GGA-PBEsol run on Al₄AsP₃O₁₆ (No. 82) finished: ρ_calc = 2.311 g/cc, avg. NN distance rNN = 1.602 Å, unit cell dimension a = 7.153 Å, c-axis lattice parameter = 14.94 Å, average bond length from As to its 4 closest atoms = 1.692 Å, average bond length from P to its 4 closest atoms = 1.534 Å
PET-OMat-S (machine-learned potential) run on scandium vanadium nitride Sc₂VN₃ (No. 164) finished: C44 = 170.8 GPa, Hill-averaged Poisson ratio = 0.194, polycrystalline longitudinal sound velocity = 9.502 km s⁻¹, S-wave velocity of the polycrystalline material = 5.855 km s⁻¹, θD from elastic constants = 879.8 K
GGA-PBEsol run on osmium tin sulfide OsSnS (No. 31), (100)-oriented surface, 6.1 Å thick film finished: γ_surf = 1.52 J/m²
GGA-PBEsol run on ordered TaAs₀.₅P₀.₅ (No. 44) (remark: doubtful: it includes the strain energy of another functional's geometry) finished: E_f = -0.79 eV/atom
r²SCAN run on BaCdSbF (No. 129) finished: unit cell dimension a = 4.618 Å, c-axis lattice parameter = 9.776 Å, ρ_calc = 6.219 g/cc, avg. NN distance rNN = 2.811 Å, shortest interatomic distance d_min = 2.681 Å [experiment: a = 4.579 Å (single crystal, 200 K, single-crystal diffraction)]
PET-OMat-S (machine-learned potential) run on niobium molybdenum nitride NbMoN₂ (No. 187) finished: atomic volume = 10.6 Å^3/atom
GGA-PBE run on sodium platinum oxide Na₂PtO₂ (No. 71), (010)-oriented surface, 4.6 Å thick film finished: γ_surf = 0.62 J/m²
GGA-PBEsol run on cesium lutetium sulfide CsLuS₂ (No. 166), (112̄0)-oriented surface, 7.9 Å thick film finished: VBM depth below vacuum = 4.28 eV
GGA-PBEsol run on LaYAl2O6 (R32), neutral Al-on-La antisite, 40-atom cell finished: avg. 1NN radial relaxation around the defect (+ outward, − inward) = -0.486 Å, maximum atomic displacement in the host lattice = 0.486 Å
GGA-PBE run on beta-tin elemental silicon, substitutional arsenic, substituted fraction x = 1/32 finished: substitution energy = 0.33 eV
r²SCAN run on trigonal tellurium(0001), 9.9 Å thick film finished: calculated bandgap = 0.00 eV [experiment: Te (P3121): band gap 0.34 eV (at 10 K, by optical absorption, on a single crystal)]
LDA run on C49 titanium disilicide(100) (No. 63), 8.9 Å thick film finished: γ_surf = 2.38 J/m²
LDA run on InAlPAs (P3m1), (11-20) surface, 10.3 Å film finished: EA = 4.29 eV
r²SCAN run on rubidium hexachloroplumbate(IV) (No. 225), neutral interstitial hydrogen, 36 atoms per supercell finished: maximum atomic displacement in the host lattice = 0.014 Å
GGA-PBE run on Nb₂AsPO₁₀ (No. 115) finished: bulk modulus B = 80 GPa
r²SCAN run on tungsten mononitride (No. 186), neutral interstitial carbon, 36 atoms per supercell finished: density of electronic states g(E) within roughly 0.4 eV on either side of the Fermi level = 0.501 states/eV per atom